DFT results

formula & space group & system & measured & functional & remark & E_vac − E_VBM [eV] \\
\hline
BaCs2I4(010) slab & C2/m & thickness t = 10.2 Å & - & HSE & - & 6.4 \\
CoSb2O3Br2 & - & sulfur replacing oxygen (S_{O}) (site 2 of 2) in a sheet, substituted fraction x = 1/12 & - & N12-SX & not the ground state; doubtful & 6.8 \\
Ga2In3P3Sb2(010) slab & Cm & thickness t = 8.4 Å & - & r²SCAN+D4 & - & 5.2 \\
RhPoBr & C2/m & nanosheet, 1L & - & rVV10 & - & 5.2 \\
RbGeF2Cl(010) slab & P2_1/m & thickness t = 9.0 Å & - & r²SCAN-L & - & 6.0 \\
Ba2Hf3O8 & C2/m & (110) surface, 17.1 Å film & - & AM05 & - & 4.6 \\
TeSe2 & C2 & nanosheet, 5 ML & - & HSE06+D3 & - & 5.5 \\
ZrSe2 & P63mc & sheet, 2 layers & ZrSe2 (P-3m1): ionisation energy = 6.12 eV (single crystal, (001) face, photoemission) & r²SCAN+rVV10 & doubtful & 6.0 \\
SnGeSi(010) slab & Imma & d_slab = 4.2 Å, hydrogen termination & - & HSE & - & 4.5 \\
AgScSrTe3(001) slab & P2_1/m & thickness t = 9.5 Å & - & GGA-PBEsol & - & 5.1 \\
Hg4CdSSe4(010) slab & Imm2 & thickness t = 6.5 Å & - & r²SCAN & - & 5.5 \\
Sn3S4Se2 & - & nanosheet & - & PBEsol+D3 & - & 6.3 \\
Ga2BP3 & P3m1 & (11-20) surface, 7.3 Å film & - & r²SCAN+D3(BJ)-ATM & - & 5.6 \\
Sn2ZrS4Se2 & C2/m & nanosheet, 1L & - & BEEF-vdW & - & 6.6 \\
Al2InAs3(010) slab & Pmn2_1 & thickness t = 12.4 Å & - & HISS & - & 5.7 \\
orthorhombic barium metasilicate(001) slab & - & thickness t = 12.4 Å & - & r²SCAN & - & 5.1 \\
ZrNaRb2OF5(100) slab & I4mm & thickness t = 12.3 Å & - & GAM & - & 6.1 \\
ZnHgMgTe3(010) slab & Cm & thickness t = 6.7 Å & - & PBEsol+D3 & - & 5.3 \\
InSbSnS(11-20) slab & R3m & thickness t = 4.8 Å & - & LDA & - & 5.0 \\
RbAuBr4 & P21/c & (001) surface, 13.1 Å film & - & mBEEF & - & 7.3 \\
Pt2S3Se & - & neutral vacant sulfur site (Va_{S}) (site 1 of 3) in a sheet, supercell size: 36 atoms & - & GGA-PBEsol & doubtful & 5.6 \\
Sb4S3Te3 & P2/m & nanosheet, 1L & - & r²SCAN+D3(BJ) & - & 5.0 \\
NiBaO2(100) slab & Cmcm & thickness t = 14.1 Å & - & r²SCAN & - & 3.1 \\
HgCd4Se5(11-20) slab & R3m & thickness t = 8.6 Å & - & LDA & - & 5.9 \\